crystal  space group  case  method  remark  result  observed
tetragonal La₂Ni₄GeSb₃  P4̄m2, No. 115  Si at the Sb position (Si_Sb) (4-fold site), on 1 of 12 sublattice sites  r²SCAN  -  lattice constant a 4.376 Å; lattice constant c 9.987 Å; mean distance from the doped site to its 4 nearest neighbours 2.329 Å; change in volume per atom -1.454 %  -
Ge4SeTeS2  Pm  -  GGA-PBEsol  -  lattice constant a 4.040 Å; lattice constant b 3.909 Å; lattice constant c 11.30 Å; density 5.224 g/cm³; mean distance to the nearest neighbour 2.549 Å; mean distance from Te to its 6 nearest neighbours 2.871 Å  -
In3GaP4  Pm  S substituting for P (site 3 of 4), 1 in 16  r²SCAN  -  lattice constant a 6.722 Å; lattice constant b 4.101 Å; lattice constant c 7.093 Å; mean distance from the doped site to its 4 nearest neighbours 2.616 Å; change in volume per atom 0.549 %  -
monoclinic ordered WSe₁.₅Te₀.₅  P2/m, No. 10  I at the Te position (I_Te), on 1 of 4 sublattice sites  r2SCAN+D3(BJ)  -  lattice constant a 5.801 Å; lattice constant b 3.353 Å; lattice constant c 13.43 Å; mean distance from the doped site to its 3 nearest neighbours 2.800 Å; change in volume per atom -0.019 %  -
orthorhombic TaNbMoAl₉  Fmm2, No. 42  Sn at the Al position (Sn_Al) (next to 8 Al, 2 Mo and 2 Nb), on 1 of 27 sublattice sites  r²SCAN  -  lattice constant a 5.429 Å; lattice constant b 8.483 Å; lattice constant c 16.28 Å; mean distance from the doped site to its 12 nearest neighbours 2.867 Å; change in volume per atom 1.312 %  -
cubic MgLa₄Co  F4̄3m, No. 216  Fe at the Co position (Fe_Co), on 1 of 4 sublattice sites  r²SCAN  -  lattice constant a 14.16 Å; mean distance from the doped site to its 6 nearest neighbours 2.876 Å; change in volume per atom -0.393 %  -
trigonal MgBeZnTe₃  P3m1, No. 156  -  HSE  -  lattice constant a 4.276 Å; lattice constant c 10.69 Å; density 4.725 g/cm³; mean distance to the nearest neighbour 2.576 Å; shortest distance between two atoms 2.434 Å  -
orthorhombic AgHg₂BS₄  Pmn2₁, No. 31  -  r²SCAN  -  lattice constant a 7.796 Å; lattice constant b 6.619 Å; lattice constant c 6.456 Å  -
Fr2CuF5  P4/mmm  O substituting for F (5-fold site), 10% O  r²SCAN  doubtful: the cells may differ in a second way, such as a distortion that only some of them made, so their differences needn't come from the stated change  lattice constant a 6.514 Å; lattice constant c 4.271 Å; mean distance from the doped site to its nearest neighbour 1.743 Å; change in volume per atom 0.551 %  -
orthorhombic U₂CrN₃  Immm, No. 71  -  GGA-PBEsol  -  lattice constant a 3.242 Å; lattice constant b 3.678 Å; lattice constant c 12.14 Å; density 13.08 g/cm³; mean distance to the nearest neighbour 2.049 Å; shortest distance between two atoms 1.839 Å  a = 3.308 Å (X-ray powder diffraction, on the paper's own axes)
trigonal NbSn₃S₇Se  P3m1, No. 156  Ga at the Sn position (Ga_Sn) (site 3 of 3), on 1 of 9 sublattice sites  r2SCAN+D3(BJ)  -  lattice constant a 3.585 Å; lattice constant c 23.86 Å; mean distance from the doped site to its 6 nearest neighbours 2.473 Å; change in volume per atom -1.885 %  -
AuCu5Sn4Bi2  P3m1  Sb substituting for Bi (next to 6 Cu), 1 in 6  r²SCAN  -  lattice constant a 4.256 Å; lattice constant c 15.45 Å; mean distance from the doped site to its 6 nearest neighbours 2.697 Å; change in volume per atom -0.602 %  -